First-principles data

## MoB (I41/amd), +3% biaxial strain in the (100) plane
DFT (r2SCAN) results
V/N: 11 A^3/atom
measured: unstrained MoB (I41/amd): volume = 10.23 Å³/atom (diffraction)